Simulation summary

Compound & Space group & Case & Theory & Calculated smallest direct gap [eV] & experiment \\
\hline
β-quartz SiO2 & - & +1.5% biaxial strain in the (0001) plane & DFT (PBEsol) & 5.782 & unstrained SiO2 (P42/mnm): optical gap 8.75 eV (single crystal, 290 K, optical absorption threshold) \\
ZnHgSe2 & P3m1 & on the lattice of HgZnS2 & r²SCAN+D3(BJ) & 0.707 & - \\
TiSnPb2O6 & R3m & +2% biaxial strain in the (0001) plane & hybrid DFT (HSE06) & 3.869 & - \\
Al2In2S5O & C2 & +2% uniaxial strain along [100] & HSE06@PBE & 1.655 & - \\
SrCd2As2 & P-3m1 & -2.4% biaxial strain in the (0001) plane & PBE+D3 & 0.291 & - \\
Sn2TiZrBa4O12 & I4/mmm & - & r²SCANh & 3.683 & - \\
TaBiBa2O6 & Pmm2 & +1.5% biaxial strain in the (100) plane & HSE06@PBE & 3.314 & TaBiBa2O6 (R-3): band gap 3.2 eV (film, 40 nm, optical absorption) \\
NaLaZn2Cd2P4 & Pm & +3% uniaxial strain along [010] & TASK & 1.273 & - \\
Al2Ga3InN6 & R3 & +1.5% biaxial strain in the (0001) plane & HSE06@PBE & 3.002 & - \\
ThGeO4 & I41/a & -1.5% biaxial strain in the (001) plane & DFT (PBEsol) & 4.182 & - \\
ZnHgF4 & I41/amd & - & DFT (PBE) & 1.522 & - \\
MgZnO2 & P3m1 & - & HSE06@PBE & 3.460 & MgZnO2 (alloy, P63mc): band gap 4.5 eV (film) \\
CaScNH2 & P-6m2 & - & DFT (LDA) & 0.480 & - \\
Pb2SSe & P2/m & +2% biaxial strain in the (010) plane & hybrid DFT (HSE06) & 0.776 & unstrained PbS0.5Se0.5 (alloy, Fm-3m): band gap 0.33 eV (300 K) \\
AlInPAs & R3m & - & GW (G₀W₀@PBE) & 1.988 & - \\
ZrSrO3 & Imma & - & HSE06@PBE & 5.572 & - \\